Calculated properties

Within PET-OMAD-S (machine-learned potential), phenacite-type Ge3N4 (biaxial ε_∥ = +1%, (0001) plane) is found to have a volume per atom of 12.6 Å3/atom.

Experimentally, HfO2 (P21/c) has a volume of 11.53 Å³/atom (diffraction). Within MACE-MPA-0+D3(BJ) (machine-learned potential), anatase HfO2 is found to have a volume per atom of 14.1 Å3/atom.

Within RPBE, Mg2STe in P3m1 (-2% biaxial strain in the (0001) plane) is found to have a theoretical E_g^dir of 1.484 eV.

Within PBEsol, Hf2 Nb1 O8 W1 in Pm, monoclinic is found to have a volume per atom of 12.0 Å3/atom.

Within mBJ, Li2 Mn1 O8 V3 in R3m, rhombohedral (under 4 GPa) is found to have a highest spin moment of any atom of 4.194 μ_B.

Experiment gives Hf1 Pd1 Si1 (Pnma) a volume of 16.05 Å³/atom (diffraction). Hf1 Pd1 Si1 in Pnma, orthorhombic was studied in PBEsol, where its volume per atom equals 15.7 Å3/atom.

Within optB88-vdW, P1 Pt1 Si1 Ti1 in P4/nmm, tetragonal (cell parameters taken from ZrPtSiP) is found to have a N(E) within ~0.2 eV of E_F of 0.521 states/eV per atom.

Within PBEsol, Cu4 O1 S1 in P-43m, cubic is found to have an effective mass of electrons of 0.17 m_0.

When unstrained Ba2 Ga1 Te5 Y1 (Cmc21) is measured, the band gap is 1.08 eV (powder, diffuse reflectance). Within LDA, Ba2 Ga1 Te5 Y1 in Cmc21, orthorhombic (-3.6% strain applied along the [001] axis) is found to have a theoretical electronic band gap of 0.20 eV.

Within MACE-MPA-0+D3(BJ) (machine-learned potential), 1T-HfS2 in P-3m1, trigonal (biaxial ε_∥ = -1.5%, (0001) plane) is found to have a lowest zone-center optical phonon frequency (negative if imaginary) of 181.2 1/cm.

Ga1 In1 K2 Se4 in I-42m, tetragonal was studied in PBEsol, where its volume per atom equals 26.6 Å3/atom.

In the lab, unstrained Li2GeO3 (Cmc21) shows an optical gap of 6.0 eV. Within HSE06@PBE, Li2GeO3 in Cmc21 (+1% biaxial strain in the (010) plane) is found to have a theoretical electronic band gap of 5.34 eV.

N2 V1 Zr1 in P4/mmm, tetragonal was studied in MACE-MPA-0 (machine-learned potential), where its lowest zone-center optical phonon frequency (negative if imaginary) equals 99.22 1/cm.

Within PBEsol, Nb1 O8 Ti1 Zr2 in I-4, tetragonal is found to have a ρ of 5.786 g/cm^3, a nearest-neighbor distance averaged over all atoms of 1.943 angstrom, a unit-cell edge length a of 5.001 angstrom, a unit cell dimension c of 10.35 angstrom and an average distance from the Nb site to its 4 nearest neighbors of 1.932 angstrom.

Ag1 Bi1 O2 in P4mm, tetragonal was studied in optB88-vdW, where its E_f equals -0.77 eV atom⁻¹.

In the lab, NaBiF6 (R-3) shows a volume of 16.36 Å³/atom (diffraction). Within SevenNet-0 (machine-learned potential), NaBiF6 in R-3 is found to have a volume per atom of 17.8 Å3/atom.

Experiment gives ScAlO3 (perovskite, Pnma) a density of 4.28 g/cm³. ScAlO3 in C2/m was studied in PBE, where its unit-cell edge length a equals 11.03 angstrom, its cell parameter along the b axis equals 3.023 angstrom, its unit cell dimension c equals 6.635 angstrom, its ρ equals 3.737 g/cm^3, its nearest-neighbor distance averaged over all atoms equals 1.928 angstrom and its angle between the a and c axes of the conventional cell equals 105.4 degrees.

In the lab, Ti (P6/mmm) shows a shear modulus of 60 GPa (polycrystal, resonant ultrasound) and a Young's modulus of 152 GPa (polycrystal, resonant ultrasound). In the lab, Ti (P63/mmc) shows a Poisson's ratio of 0.34 (>99% purity), a longitudinal speed of sound of 6130 m/s (293 K) and a transverse speed of sound of 3.1 km/s (isotropic). omega-phase Ti was studied in PET-OMAD-S (machine-learned potential), where its polycrystalline shear modulus in the Voigt-Reuss-Hill approximation equals 51.66 GPa, its isotropic Young's modulus in the Voigt–Reuss–Hill (VRH) scheme equals 132.6 GPa, its energy with respect to the hexagonal close-packed structure equals -19.96 meV per atom, its Poisson's ratio (Voigt–Reuss–Hill average) equals 0.283, its longitudinal wave velocity of the polycrystalline aggregate equals 5.946 km s⁻¹ and its speed of sound (shear waves, polycrystal) equals 3.270 km s⁻¹.

O6 Ru1 Sr2 Zr1 in I4/m, tetragonal was studied in LDA (remark: doubtful: it includes the strain energy of another functional's geometry), where its E_f equals -2.93 eV atom⁻¹.

Within LDA, Mo1 S4 Se4 W3 in Pm, monoclinic (+0.75% strain applied along the [010] axis) is found to have a directionally averaged hole effective mass (harmonic mean) of 0.773 m_0.

Mo1 Si4 W1 in P2, monoclinic (biaxial ε_∥ = -1%, (001) plane) was studied in PET-OMat-S (machine-learned potential), where its volume per atom equals 13.4 Å3/atom.

Ga2 Ge1 Sb2 Se7 in P3m1, trigonal was studied in PBE (remark: doubtful: it includes the strain energy of another functional's geometry), where its E_f equals -0.30 eV atom⁻¹.

Experiment gives PbSb4Te7 (P-3m1) a = 4.306, c = 24.017 Å (trigonal). Within rVV10, PbSb4Te7 in P-3m1 is found to have a ρ of 6.394 g/cm^3, a nearest-neighbor distance averaged over all atoms of 3.130 angstrom, a unit-cell edge length a of 4.436 angstrom, a unit cell dimension c of 24.19 angstrom and an average distance from the Pb site to its 6 nearest neighbors of 3.265 angstrom.

Al1 As2 Ga5 N4 in P3m1, trigonal was studied in PET-MAD-S 1.6 (machine-learned potential) (remark: without LO-TO splitting), where its highest-frequency Γ mode without LO–TO splitting equals 742 1/cm.

Mo2 Se1 Te7 W2 in Pm, monoclinic (-0.5% strain applied along the [010] axis) was studied in rev-vdW-DF2, where its total energy per atom referenced to zero strain equals 0.267 meV per atom and its uniaxial stress σ (positive in tension) equals -0.646 GPa.

Within PBE+D3(BJ), As1 Cd1 F1 Hg1 in P-6m2, hexagonal is found to have a ρ of 7.258 g/cm^3, a nearest-neighbor distance averaged over all atoms of 2.573 angstrom, a unit-cell edge length a of 4.457 angstrom, a unit cell dimension c of 5.411 angstrom and an average distance from the F site to its 3 nearest neighbors of 2.573 angstrom.

Li1 Na1 S2 in P63/mmc, hexagonal (biaxial ε_∥ = +1.5%, (0001) plane) was studied in PBEsol, where its volume per atom equals 19.5 Å3/atom.

In2PAs in R3m (+2.4% biaxial strain in the (0001) plane, other dimensions held) was studied in PW91 (remark: doubtful: it includes the strain energy of another functional's geometry), where its total energy per atom referenced to zero strain equals 15.38 meV per atom.

Ba1 Hf1 O6 Sn1 Sr1 in Pmmm, orthorhombic (-0.8% strain applied along the [010] axis) was studied in HSE06@PBE, where its theoretical electronic band gap equals 5.34 eV.

Within r²SCAN+D3(BJ), Al1 Ga1 Sb2 in Pmc21, orthorhombic is found to have a directionally averaged hole effective mass (harmonic mean) of 0.162 m_0.

Within PBEsol+SOC, Mo1 Si4 Zr1 in P2, monoclinic is found to have a N(E) within ~0.4 eV of E_F of 0.293 states/eV per atom.

B4 Mo1 Ta1 in P-6m2, hexagonal was studied in PET-OMat-S (machine-learned potential), where its bulk modulus B equals 287 GPa.